Simulation summary

- Ti2Zr4B3C (No. 5): PET-OMAD-S (machine-learned potential) lowest ω_opt(Γ) (< 0 if imaginary) 154.9 1/cm
- LaInOTe2 (No. 39): r2SCAN volume per atom 27.0 Å³/atom
- Na2BaP2 (No. 139): PBEsol isotropic shear modulus μ (Hill approximation) 27.11 GPa, E_VRH 65.78 GPa, stiffness matrix element C11 83.20 GPa, stiffness matrix element C12 20.29 GPa, stiffness matrix element C13 18.80 GPa, stiffness matrix element C33 64.29 GPa
- Ca2Ni3 (No. 164): PBEsol electronic density of states near the Fermi level (within about 0.2 eV) 0.852 states/eV per atom, isotropic shear modulus μ (Hill approximation) 23.22 GPa, E_VRH 59.11 GPa, stiffness matrix element C11 137.9 GPa, stiffness matrix element C12 45.05 GPa, stiffness matrix element C13 9.34 GPa
- CGe8Si3 (No. 156): PBEsol ΔH_f 0.25 eV/atom
- Ge7C9 (No. 156): r2SCAN density ρ 5.615 g/cc, ⟨d_NN⟩ 1.812 Å, unit-cell parameter a 3.147 Å, unit-cell edge length c 21.25 Å, average of the 4 shortest interatomic distances from the C site 1.888 Å
- VSTe (No. 166): rev-vdW-DF2 (remark: doubtful) net spin moment 0.35 μ_B/atom
- GeSiO4 (No. 65), -0.8% biaxial strain in the (010) plane: PBEsol on HSE06 bands + spin-orbit coupling directionally averaged electron mobility at 300 K 319.8 cm2/V·s, average electron mobility μ_e parallel to the strain plane at 300 K 339.4 cm2/V·s, electron mobility μ_e normal to the strain plane at 300 K 280.6 cm2/V·s
- Ge4P5N3 (No. 146): HSE06 calculated E_g 0.00 eV
- MgGeZn2SO3 (No. 25): HSE06 avg. distance from S to its 4 NNs 2.348 Å
- rock-salt CdSe, +2.4% biaxial strain in the (110) plane, other dimensions held: vdW-DF-cx lowest ω_opt(Γ) (< 0 if imaginary) 69.56 1/cm
- ZnMoN2 (P63/mmc), +0.5% biaxial strain in the (0001) plane: LDA total energy per atom referenced to zero strain 1.017 meV/atom, half-trace of the in-plane stress tensor (compression negative) 3.390 GPa
- GdCo2Ge2 (No. 139): LDA+U (remark: not the ground state) electronic density of states near the Fermi level (within about 0.2 eV) 0.693 states/eV per atom, spin polarization near the Fermi level 10.69 %, maximum spin magnetic moment on a single atom 6.922 μB
- MgNiO2 (No. 47), -4.5% uniaxial strain along [001], other dimensions held: HSE06 maximum zone-centre vibrational frequency of the computational cell 647.6 1/cm, maximum spin magnetic moment on a single atom 1.670 μB, total energy per atom referenced to zero strain 24.89 meV/atom, uniaxial tensile stress (negative in compression) -21.28 GPa
- MgZnO2 (No. 115), -2% uniaxial strain along [001]: mBJ calculated E_g 3.84 eV; vs experiment: MgZnO2 (alloy, P63mc): band gap 4.5 eV (film)
- ZrVN (No. 156): r2SCAN intrinsic resistivity at 300 K 42.4 μΩ·cm
- CdCN2 (No. 166): r2SCAN average κ_L at 300 K 7.393 W m⁻¹ K⁻¹, mean κ_lat of the monoisotopic crystal at T = 300 K 7.459 W m⁻¹ K⁻¹
- BaAgBiSe3 (No. 11): PBEsol volume per atom 28.0 Å³/atom
- wurtzite BeO (No. 186), at 2 GPa: r2SCAN lowest ω_opt(Γ) (< 0 if imaginary) 338.9 1/cm, average κ_L at 300 K 376.6 W m⁻¹ K⁻¹, lattice thermal conductivity perpendicular to the c axis at 300 K 378.1 W m⁻¹ K⁻¹, c-axis phonon thermal conductivity κ_ph at T = 300 K 373.6 W m⁻¹ K⁻¹, mean κ_lat of the monoisotopic crystal at T = 300 K 385.5 W m⁻¹ K⁻¹; vs experiment: BeO (P63mc) at ambient pressure: thermal conductivity 250 W/(m K) (substrate), thermal conductivity 272 W/(m K) (ceramic, 300 K, 2% porosity); BeO (bromellite, P63mc) at ambient pressure: thermal conductivity 370 W/(m K) (in the basal plane)
- Pb3ZnS4 (No. 38): PBEsol CBM effective mass 0.16 m_e
- MoPt3Al2 (No. 123): PET-OMat-S (machine-learned potential) lowest ω_opt(Γ) (< 0 if imaginary) 46.24 1/cm
- Rh3Mg2In (No. 123): PET-OMat-S (machine-learned potential) lowest ω_opt(Γ) (< 0 if imaginary) 94.99 1/cm
- BaCaZn2Si2 (No. 164): PBEsol ΔH_f -0.44 eV/atom
- InBNAs (No. 38): vdW-DF hole effective mass m_h* harmonically averaged over directions 0.247 m_e